Computed values

1. MoCoSi [F-43m], Pb substituting for Mo, 1 in 8: PBEsol length of lattice vector a 5.539 Å, ⟨d_NN⟩ (dopant site, 4-fold coordination) 2.539 Å, atomic volume change ΔΩ/Ω_0 2.874 %
2. WNbO4 [P-42_1m, #113]: AM05 mean density of states in a window of roughly ±0.4 eV centred on E_F 0.378 states/eV per atom
3. (110) zinc blende ZnO surface, 9.7 Å film: r2SCAN surface energy σ 1.2 J/m2
4. TiWS2Se2, sheet: PBE work function φ 5.8 eV
5. (110) Rb2Se3 surface [Cmc2_1, #36], 6.2 Å film: PBEsol surface energy σ 0.2 J/m2
6. TiMoN2 [P-6m2], (11-20) surface, 8.5 Å film: PBEsol work function φ 4.1 eV
7. SrCu2Sb2 [P4/nmm], neutral Sr vacancy, 30-atom cell: r2SCAN mean density of states in a window of roughly ±0.4 eV centred on E_F 0.334 states/eV per atom
8. HfZr3O8 [I-42m, #121], point defect Vac_Zr^{0} (site 1 of 2), 24-atom cell: LDA net μ_spin per cell 4 Bohr magnetons, maximum spin magnetic moment on a single atom 0.580 Bohr magnetons
9. Hf6C5 [C2/m, #12], point defect Cl_C (site 3 of 3), 20% Cl: PBE mean density of states in a window of roughly ±0.4 eV centred on E_F 0.316 states/eV per atom
10. (001) AlSc2N3 surface [Immm, #71], 13.9 Å film: revPBE (remark: doubtful: it includes the strain energy of another functional's geometry) surface energy σ 2.6 J/m2
11. SnSe2 [Fd-3m, #227]: HSE06@PBE theoretical energy gap 0.8 eV; vs measured: SnSe2 (P-3m1): band gap 1.02 eV
12. (11-20) Al2PSb surface [R3m, #160], 4.1 Å film: PET-MAD-S 1.6 (machine-learned potential) surface energy σ 0.5 J/m2
13. TaGeSi [Fdd2]: LDA length of lattice vector a 4.825 Å, cell length b 8.703 Å, lattice parameter c 8.485 Å, crystal density 10.50 g cm⁻³, average nearest-neighbor distance ⟨d_NN⟩ 2.564 Å, minimum interatomic distance 2.540 Å
14. MgC2 [I4/mmm, #139]: PBE ΔE_f 0.4 eV atom⁻¹; vs measured: MgC2 (P42/mnm): formation enthalpy 21 kcal/mol (298 K)
15. SnGeO4 [Cmmm], (010) surface, 13.1 Å film: LAK electron affinity (EA) 6.2 eV
16. SrAg2 [Imma]: r²SCAN+rVV10 mean density of states in a window of roughly ±0.4 eV centred on E_F 0.378 states/eV per atom
17. TiV3O8 [C2/m, #12]: r2SCAN mean density of states in a window of roughly ±0.4 eV centred on E_F 0.423 states/eV per atom, spin polarization near the Fermi level 99.30 %, maximum spin magnetic moment on a single atom 0.862 Bohr magnetons
18. Zr3TaSe8 [P2/m, #10], two-dimensional structure, 2 layers: PBE+D3(BJ) theoretical energy gap 0.0 eV
19. (11-20) CdZnSe2 surface [R3m, #160], 6.2 Å film: WC electron affinity (EA) 4.0 eV
20. Sc2GaAlO6 [R3, #146]: PBE (remark: doubtful) reciprocal of the direction-averaged inverse hole effective mass 1.322 m0
21. CrB-type CaSi [Cmcm], (001) surface, 9.7 Å film: PBE work function φ 3.4 eV
22. BiSb3Te6, Br substituting for Te (site 1 of 6) in a sheet, 1 in 12: PBEsol (remark: doubtful: it includes the strain energy of another functional's geometry) substitution energy -0.2 eV
23. TiZr2NbO8 [Pmmm, #47]: PBE (remark: doubtful: it includes the strain energy of another functional's geometry) ΔE_f -3.0 eV atom⁻¹
24. (110) TiNbCu4 surface [Amm2, #38], 3.8 Å film: r2SCAN mean density of states in a window of roughly ±0.2 eV centred on E_F 0.797 states/eV per atom
25. M'-YTaO4 [P2/c, #13], point defect N_O (3-fold site), 6.25% N: PBE length of lattice vector a 5.155 Å, cell length b 5.559 Å, lattice parameter c 5.343 Å, avg. dopant–NN distance 1.950 Å, atomic volume change ΔΩ/Ω_0 0.894 %
26. ScNbO4 [I41/a], (001) surface, 5.3 Å film: PBE theoretical energy gap 3.7 eV; vs measured: bulk ScNbO4 (monoclinic wolframite-type, P2/c): band gap 4.8 eV (powder, UV-vis diffuse reflectance)
27. (0001) Rh2O3 surface [R-3c, #167], 18.7 Å film: PBEsol0 theoretical energy gap 2.6 eV; vs measured: bulk Rh2O3 (I, R-3c): band gap 1.4 eV
28. rock-salt AgCl [Fm-3m], (001) surface, 8.4 Å film: r2SCAN electron affinity (EA) 4.1 eV; vs measured: AgCl (Fm-3m): electron affinity 3 eV
29. ZrC [R3m]: rev-vdW-DF2 length of lattice vector a 3.296 Å, lattice parameter c 17.02 Å
30. AuCu, (110)-cut slab, about 10 Å thick, with Ir for the outermost Au: LDA (remark: doubtful) mean density of states in a window of roughly ±0.2 eV centred on E_F 0.865 states/eV per atom
31. NiTiTa2O8 [Imm2, #44], point defect Mo_Ta (site 2 of 2), 1 in 6: vdW-DF-C09 net μ_spin per cell 5 Bohr magnetons, maximum spin magnetic moment on a single atom 1.518 Bohr magnetons
32. Sc2In3Al3N8 [Cm, #8], point defect In_Al^{0} (site 3 of 3), 32-atom cell: HSE06 theoretical largest eigenvalue gap in the neighborhood of the Fermi level 2.647 eV, theoretical energy of the lowest unoccupied state relative to the highest occupied state 2.647 eV